Within LDA, SrCu2SiS3Se (P1) (+1.6% biaxial strain in the (001) plane) is found to have a calculated smallest direct gap of 1.483 eV. CdGeP₂ (P4̄m2, No. 115) was studied in r2SCAN (remark: doubtful: the gap is so narrow that the bands may be crossed or inverted), where its calculated smallest direct gap equals 0.022 eV. In the lab, CdGeP2 (I-42d) shows a band gap of 1.8 eV. ClPbTeTl (R3m, No. 160) was studied in HSE06, where its calculated smallest direct gap equals 1.394 eV. Cd₃S₄Zn (Amm2, No. 38) was studied in HISS, where its calculated smallest direct gap equals 2.728 eV. Within PBEsol, wolframite-type MgMoO₄ (-3.6% biaxial strain in (001), no Poisson relaxation) is found to have a calculated smallest direct gap of 2.683 eV. Experiment gives unstrained MgMoO4 (C2/m) a band gap of 4.97 eV (single crystal, optical absorption edge). Within PBEsol, Lu2C3N6 (R-3c) (-0.8% uniaxial strain along [1-100]) is found to have a calculated smallest direct gap of 4.030 eV. BiGeTe₃ (R3̄, No. 148) (fixed SiBiTe₃ cell) was studied in SCAN+rVV10, where its calculated smallest direct gap equals 0.449 eV. YScAl2N4 (P2/m) was studied in DD-RSH-CAM, where its calculated smallest direct gap equals 1.989 eV. Within HSE06, InGa2Al2P5 (Cm) is found to have a calculated smallest direct gap of 2.183 eV. Within HSEsol, BrTeTl₃ (C2/m, No. 12) (-3% equibiaxial strain in (100)) is found to have a calculated smallest direct gap of 1.373 eV. Within HSE06, AlGa₂InP₄ (Amm2, No. 38) is found to have a calculated smallest direct gap of 2.149 eV. Within HSE06, normal spinel O₄SnZn₂ (fixed Zn₂PbO₄ cell) is found to have a calculated smallest direct gap of 2.191 eV. Within evGW0@r²SCAN, AsGa₂P (P2₁/m, No. 11) is found to have a calculated smallest direct gap of 0.987 eV. When GaP0.5As0.5 (alloy, F-43m) is measured, the smallest direct gap is 2.04 eV (polycrystal, 1e+17 carriers per cm³, 300 K, electroreflectance). Within M05, GeN₄SiZr (Imma, No. 74) is found to have a calculated smallest direct gap of 2.517 eV. Within LC-ωPBE, Hg₆S₅Te (P3m1, No. 156) is found to have a calculated smallest direct gap of 3.719 eV. Within PBEsol, RbYSTe (R3m) (on the lattice of CsYSTe) is found to have a calculated smallest direct gap of 1.612 eV.